Calculated properties

* AlB2-type MgB2 (P6/mmm): rev-vdW-DF2 formation energy from the elements -0.07 eV per atom; vs experimental value: formation enthalpy -55.66 kJ/mol (calorimetry)
* rhombohedral B2NSb (R3m): DFT-PBE near-Fermi-level density of states (DOS, window half-width ≈ 0.2 eV) 0.205 states/eV per atom, average electron speed at the Fermi level 4.641 10⁵ m/s
* tetragonal CdCu3S4 (cadmium copper sulfide) (P4mm): DFT (LDA) mean atomic volume 18.3 Å^3/atom
* monoclinic Co2WMoO8 (cobalt tungsten molybdenum oxide) (C2/m): DFT (r2SCAN) maximum site-projected spin moment 2.710 Bohr magnetons
* ordered WSe1.5Te0.5, two-dimensional crystal: DFT-PBE (remark: doubtful) ionization potential 4.75 eV
* MgGeSi2N4 (I-4): PET-OMat-S (machine-learned potential) lowest zone-center optical phonon frequency (negative if imaginary) 95.78 cm^-1
* hexagonal ordered In0.5Ga0.5S (P-6m2), +2% biaxial strain in the (0001) plane, other dimensions held: PBE+rVV10L electron effective mass 0.15 m_0
* 8H-CSi, +1.5% uniaxial strain along [11-20]: DFT-PBE hole effective mass m_h* harmonically averaged over directions 0.559 m_0, strain energy 3.273 meV per atom, σ_uniaxial (tensile > 0) 6.573 GPa; vs experimental value: unstrained CSi (phase not stated): hole mass 1 m_e (mean value)
* rhombohedral ordered In0.8Ga0.2N (R-3m): PET-MAD-S 1.6 (machine-learned potential) mean atomic volume 12.0 Å^3/atom
* hexagonal CGeW2 (P63/mmc): MACE-MPA-0 (machine-learned potential) mean atomic volume 13.0 Å^3/atom
* Sc4Ir7Co (C2/m), +1.6% uniaxial strain along [001]: DFT-PBEsol mean atomic volume 16.0 Å^3/atom
* orthorhombic VNbO4 (vanadium niobium oxide) (Cmmm): revPBE mean atomic volume 11.3 Å^3/atom